Computed values

Q: What does r2SCAN give for GaPTe2Se2 (P1)?
A: The static k value is 11.7.

Q: What does PBEsol give for Sr2LuAsO6 (C2/m)?
A: The static k value is 20.8.

Q: What does r2SCAN give for Sr2LuAgF8 (I4/mmm)?
A: The static k value is 7.7.

Task: estimate the r2SCAN result for Ra2MgF6 (I4/mmm).
Answer: static k value 11.3

Q: What does PBEsol give for LuTaO4 (I41/a)?
A: The static k value is 27.4.
Experiment gives LuTaO4 (M'-type fergusonite, P2/a, P2/c) a static permittivity of 16.2 (ceramic, 300 K, infrared reflectivity fit).

Q: What does GAM give for Hg3PbSe4 (P-43m) (remark: doubtful)?
A: The static k value is 22.5.

Q: What does PBEsol give for Co4P4Se3S (R3) (remark: doubtful)?
A: The static k value is 29.9.

Task: estimate the r2SCAN+D3(BJ)-ATM result for LaBi2O4Br (P4/mmm) (+1.6% [100] uniaxial strain).
Answer: static k value 33.7

Task: estimate the r2SCAN result for Ga3BP3As (Amm2) (remark: doubtful).
Answer: static k value 11.6

Task: estimate the PBEsol result for BaSeBr (Immm) (-3% uniaxial strain along [010]).
Answer: static k value 7.5

Task: estimate the r2SCAN result for Cs2PbBr4 (C2/m) ((010) biaxial strain, ε = +2%).
Answer: static k value 12.3

Task: estimate the r2SCAN result for In2Al5P3As4 (R3m) (-3% [0001] uniaxial strain).
Answer: static k value 10.6

Task: estimate the PBEsol result for Cu2YGaSe4 (I-42m) (remark: doubtful).
Answer: static k value 12.3

Task: estimate the r2SCAN+D4 result for Ca3Mg3N4 (C2) (remark: doubtful).
Answer: static k value 19.2

Task: estimate the r2SCAN result for corundum-type Ga2O3 (-3.6% biaxial (10-10) strain at constant perpendicular cell length).
Answer: static k value 11.7
In experiments on Ga2O3 (alpha, corundum, R-3c), the static permittivity is 18.01 (film, along c, 300 K, infrared ellipsometry with LST relation).

Q: What does r2SCAN give for scheelite-type LuVO4 (I41/a) (-1% biaxial strain in the (110) plane)?
A: The static k value is 15.8.